Calculated properties

crystal	space group	case	functional	remark	result	measured
Cr3Si-type Ta₃Si	-	-	PET-OMAD-S (machine-learned potential)	-	lowest optical phonon at the zone centre (negative if imaginary) 85.67 cm⁻¹	-
L12 Ag3Au	Pm-3m	-	DFT-PBEsol	-	density 12.92 g/cm³; mean distance to the nearest neighbour 2.870 Å; lattice constant a 4.059 Å; mean distance from the Au site to its 12 nearest neighbours 2.870 Å	-
tetragonal RhNiTi₂	P4/mmm	-	MACE-MPA-0 (machine-learned potential)	without LO-TO splitting	highest zone-center phonon frequency 261 cm-1	-
hexagonal WVN₂	P6̄m2	-	MACE-MPA-0 (machine-learned potential)	-	formation energy -0.6 eV/atom	-
cubic LiGa₂	Fm3̄m	on the lattice of AuGa2	DFT-PBEsol	-	elastic Debye temperature 63.14 K	-
trigonal In₂AlAs₃	P3m1	-	PET-OMAD-S (machine-learned potential)	-	elastic constant C44 23.77 GPa; Poisson's ratio (Hill average) 0.291; Vickers hardness (empirical estimate) 4.179 GPa; longitudinal speed of sound in a polycrystal 4.316 km/s; transverse speed of sound in a polycrystal 2.341 km/s; elastic Debye temperature 261.2 K	-
Hg	P6/mmm	-	DFT-PBEsol	-	volume 24 Å³/atom	Hg (P21/c): volume 45.13 Å³/atom (diffraction)
MgSc	R-3m	-	DFT-PBEsol	-	bulk modulus 52 GPa	-
Heusler ScPd₂Sn	Fm3̄m	-	DFT-PBEsol	-	bulk modulus 142 GPa	-
ceria (CeO2)	Fm-3m	+0.75% biaxial strain in the (001) plane	DFT (r2SCAN)	doubtful	hole mass (harmonic mean over directions) 1.423 m_e	-
RuCu2Al	F-43m	-	DFT-PBE	doubtful	density of states within about 0.2 eV of the Fermi level 0.392 states/eV per atom	-
tetragonal GaBAs₂	P4̄m2	-3.6% uniaxial strain along [110]	DFT-PBE	-	energy relative to the unstrained cell 8.693 meV/atom; uniaxial stress, positive in tension -4.034 GPa	-
rhombohedral SrCP₂	R3̄m	-	rev-vdW-DF2	-	lowest optical phonon at the zone centre (negative if imaginary) 114.7 cm⁻¹	-
trigonal SiGe	P3̄m1	+3.6% uniaxial strain along [0001]	DFT-PBEsol	-	shear modulus (Hill average) 51.32 GPa; Young's modulus (Hill average) 124.0 GPa; elastic constant C11 152.7 GPa; elastic constant C12 43.34 GPa; elastic constant C13 22.21 GPa; elastic constant C33 158.4 GPa	-
rock-salt CsCl	-	-	DFT-PBEsol	-	shear modulus (Hill average) 6.71 GPa; Young's modulus (Hill average) 17.48 GPa; energy relative to the CsCl type structure -13.51 meV/atom; Poisson's ratio (Hill average) 0.303; longitudinal speed of sound in a polycrystal 2.642 km/s	CsCl (CsCl structure, Pm-3m): Young's modulus 25.17 GPa (polycrystal, 298 K, Voigt-Reuss-Hill average of single-crystal constants, from single-crystal elastic constants); CsCl (CsCl type, Pm-3m): longitudinal speed of sound 2.82 km/s (286 K, Hill average from single-crystal constants, ultrasonic pulse); CsCl (Pm-3m): shear modulus 10.1 GPa (298 K, Hill average of single-crystal elastic constants, ultrasonic); CsCl (cubic, Pm-3m): Poisson's ratio 0.27 (293 K, polycrystal average from single-crystal data)
wurtzite AlN	P63mc	+2% biaxial strain in the (0001) plane	MEAM (force field)	-	energy relative to the unstrained cell 8.404 meV/atom; mean in-plane stress, positive in tension 5.891 GPa	-
α-NaCoO₂	-	-0.5% biaxial strain in the (0001) plane	DFT (LDA)	-	mean electron effective mass 1.03 m_e	-
TaB	Cmcm	-	MACE-MPA-0 (machine-learned potential)	-	volume 11 Å³/atom	volume 11.21 Å³/atom (diffraction)
zinc-blende AlAs	-	+1.5% uniaxial strain along [111]	LAK	-	calculated smallest direct gap 2.715 eV	unstrained AlAs (zinc blende, F-43m): smallest direct gap 2.9 eV (photoresponse of surface barrier contact)
tetragonal Al₃NSb₂	I4̄m2	-	DFT-PBEsol	-	formation energy -0.1 eV/atom	-
tetragonal In₂AlP₂Sb	I4̄m2	-	DFT (r2SCAN)	-	density 4.596 g/cm³; mean distance to the nearest neighbour 2.535 Å; lattice constant a 4.223 Å; lattice constant c 17.84 Å; mean distance from the P site to its 4 nearest neighbours 2.504 Å	-
tetragonal WCSi	I4mm	-	revPBE	-	volume 12 Å³/atom	-
cubic Fe₃Ag	Pm3̄m	-	DFT (r2SCAN)	doubtful: it includes the strain energy of another functional's geometry	formation energy 0.4 eV/atom	-
LiBC	P63/mmc	at 3 GPa	DFT-PBEsol	-	lowest optical phonon at the zone centre (negative if imaginary) 187.3 cm⁻¹; mean lattice thermal conductivity at 300 K 94.20 W/(m K); lattice thermal conductivity across the c axis at 300 K 128.5 W/(m K); mean lattice thermal conductivity at 300 K with a single isotope of each element 107.1 W/(m K)	-
cubic BN	F4̄3m	+1% biaxial strain in the (111) plane	WC	-	hole mass (harmonic mean over directions) 0.525 m_e	-
antifluorite Na2S	Fm-3m	-	GW (G0W0 from PBEsol)	-	calculated smallest direct gap 4.147 eV	-
trigonal AlBNP	P3m1	-	DFT-PBE	-	lowest optical phonon at the zone centre (negative if imaginary) 184.4 cm⁻¹	-
orthorhombic W₂CoNi	Pmmm	-	SevenNet-0 (machine-learned potential)	-	volume 13 Å³/atom	-
trigonal GeSSe	P3m1	-	PET-OMat-S+D3(BJ) (machine-learned potential)	-	lowest optical phonon at the zone centre (negative if imaginary) 136.9 cm⁻¹	-
purple plague (AuAl2)	Fm-3m	-	PET-OMAD-S (machine-learned potential)	-	bulk modulus 102 GPa	-
trigonal AgAu	P3m1	-	DFT-PBEsol	-	formation energy 0.0 eV/atom	Ag0.5Au0.5 (alloy, Fm-3m): formation enthalpy -0.95 kcal/mol (solid solution)
hexagonal LiIr	P6̄m2	-	WC	-	calculated band gap 0.0 eV	-